Formula; Symmetry; System; Method; Volume per atom [Å³/atom]; experiment
cubic PTO; -; Pmmm prior to relaxation; PBEsol; 12; PbTiO3 (P4mm): volume 12.66 Å³/atom (90 K, diffraction)
KAu3NI; P3m1; -; PET-OMAD-S (machine-learned potential); 27; -
Ti3Ni5; Im-3m; -; EAM (force field); 13; -
PbCdS2O6; Pm; -; LDA; 13; -
AgPb3; I4/mmm; biaxial ε_∥ = -1.5%, (100) plane; PBE; 29; -
Nb5MoC3N3; P3m1; biaxial ε_∥ = -1.5%, (0001) plane; r²SCAN; 11; -
ordered Ga0.5Al0.5N; P3m1; biaxial ε_∥ = -1%, (0001) plane; PBE; 11; -
Ga2AlSbAs2; Cm; biaxial ε_∥ = -2%, (001) plane; PBEsol; 24; -
B3N2As; P-6m2; -; r²SCAN+rVV10; 12; -
Li4YTaO6; C2; ε_[100] = +2.4%, uniaxial; SevenNet-0 (machine-learned potential); 11; -
MoAg; Cmmm; -; PBEsol; 16; -
gray tin (tin); -; -; RPBE; 38; volume 34.19 Å³/atom (diffraction)